DFT-PBEsol run on InSbSe2Te [R3m, #160] (remark: doubtful: the gap is so narrow that the bands may be inverted) finished: direction-averaged hole mass mh (harmonic mean) = 0.434 m₀
LAK run on ordered In0.75Sc0.25N [P3m1, #156] finished: average volume per atom = 15.8 Å³/atom
DFT (LDA) run on Sr2HfSnO6 [P4/mmm, #123], under 5 GPa pressure finished: calculated band gap = 2.96 eV
DFT-PBE run on In2Ga3PSb4 [R3m, #160], (10-10) in-plane biaxial strain of -2% finished: lattice parameter along the a axis = 4.451 angstrom, c = 53.27 angstrom, D_calc = 5.311 g/cc, mean distance to the closest neighbouring atom = 2.617 angstrom, shortest bond length from P to its first coordination sphere = 2.367 angstrom, first-shell P bond distance (max.) = 2.662 angstrom
DFT-PBE run on Li2Ni11CdBi7 [Pm, #6] finished: calculated Eg sampled on the k-grid (possibly larger than the full-zone gap, set to 0 when less than 0.1 eV) = 0.00 eV
rev-vdW-DF2 run on RuPt [P-6m2, #187], under 4 GPa pressure finished: N(E) within ~0.2 eV of EF = 1.395 states/eV per atom, mean Fermi velocity ⟨vF⟩ = 3.603 10⁵ m/s
PET-OMat-S (machine-learned potential) run on TiNbMoN3 [Imm2, #44] (remark: without LO-TO splitting) finished: highest optical phonon frequency at Γ = 602 cm-1
PET-OMat-S+D3(BJ) (machine-learned potential) run on t-barium tin tetrafluoride finished: average volume per atom = 17.5 Å³/atom
DFT-PBEsol run on scrutinyite (lead(IV) oxide), (100) in-plane biaxial strain of -1% finished: first-shell Pb bond distance (max.) = 2.247 angstrom, strain component in the direction normal to (100) = 1.070 %
DFT-PBE run on ScCu2GaO4 [P-3m1, #164], (0001) in-plane biaxial strain of +1.5% finished: average volume per atom = 12.5 Å³/atom
DFT-HSE06 run on ordered AlSe0.75S0.25 [P3m1, #156], +1% [11-20] uniaxial strain, lateral dimensions fixed finished: calculated direct gap Eg,dir = 2.986 eV
LAK run on Na4In2SbAs [P4/mmm, #123] (remark: doubtful) finished: N(E) within ~0.2 eV of EF = 0.427 states/eV per atom
MACE-MPA-0 (machine-learned potential) run on PtNi3Si4 [P21, #4], +3% strain applied along the [001] axis finished: average volume per atom = 13.1 Å³/atom
DFT-PBEsol run on PbSi3 [P-3m1], on the lattice of SnSi3 finished: N(E) within ~0.2 eV of EF = 0.184 states/eV per atom
DFT-PBE run on BiPSe4 [Cm, #8] finished: formation energy from the elements = 0.00 eV per atom
SevenNet-l3i5 (machine-learned potential) run on ScAlSiO [R-3m] finished: formation energy from the elements = -1.40 eV per atom
HSE06@PBE run on PbSi4C5 [I-4, #82] finished: calculated direct gap Eg,dir = 3.221 eV
SevenNet-l3i5 (machine-learned potential) run on CrNiSTe [P3m1, #156] (remark: doubtful: it relaxed to a cell whose proportions differ from the given one's by over 8%) finished: average volume per atom = 17.6 Å³/atom
MACE-MPA-0 (machine-learned potential) run on FeGe2SeTe2 [P3m1, #156] (remark: not the ground state) finished: G_Hill = 10.98 GPa, VRH-averaged elastic modulus E = 30.24 GPa, elastic stiffness c11 = 78.22 GPa, elastic stiffness c12 = 24.06 GPa, elastic stiffness c13 = 29.54 GPa, elastic stiffness c33 = 50.02 GPa
HSEsol run on KNaCr2Se4 [C2/m, #12], spin polarisation off finished: calculated band gap = 0.00 eV
DFT-PBEsol run on vanadium disilicide [I4/mmm, #139] finished: N(E) within ~0.2 eV of EF = 0.404 states/eV per atom
DFT-r2SCAN run on fcc aluminium finished: average volume per atom = 15.9 Å³/atom; vs measured: volume = 16.60 Å³/atom (diffraction)
DFT-PBEsol run on inverse Heusler Mn2CoAl [F-43m], +1.6% biaxial strain in the (001) plane (remark: doubtful) finished: magnetic moment per atom = 0.50 μB per atom; vs measured: unstrained Mn2CoAl (F-43m): saturation moment per atom = 0.4875 μB (polycrystal, 5 K, SQUID)
DFT-PBEsol run on VSi [Amm2, #38] finished: N(E) within ~0.2 eV of EF = 0.558 states/eV per atom, mean Fermi velocity ⟨vF⟩ = 4.420 10⁵ m/s
DFT (LDA) run on half-Heusler TiCoAs [F-43m, #216] finished: calculated band gap = 1.36 eV
DFT-PBEsol run on SnCu3O4 [P2/m], at 1.5 GPa finished: calculated band gap = 0.00 eV
SevenNet-l3i5 (machine-learned potential) run on ScInO3 [R-3c, #167] finished: formation energy from the elements = -2.41 eV per atom
DFT-r2SCAN run on Ta3C2 [P63/mmc] finished: N(E) within ~0.2 eV of EF = 0.548 states/eV per atom
DFT (LDA) run on Ni2CuSn [P3m1], -1.5% biaxial strain in the (0001) plane finished: N(E) within ~0.4 eV of EF = 0.585 states/eV per atom
DFT-PBEsol run on Si3C [P-4m2, #115] finished: average volume per atom = 14.6 Å³/atom
SevenNet-0 (machine-learned potential) run on Au2ScGaSe4 [P-3m1] finished: elastic stiffness c44 = 2.54 GPa, Poisson's ratio (Voigt–Reuss–Hill average) = 0.404, polycrystalline longitudinal sound velocity = 3.202 km/s, transverse acoustic velocity vT in polycrystalline form = 1.285 km/s, Debye characteristic temperature from elastic data = 145.8 K
DFT-r2SCAN run on CuFe2S4 [Fd-3m], at 1.5 GPa finished: N(E) within ~0.4 eV of EF = 0.500 states/eV per atom, near-EF spin polarization = -61.65 %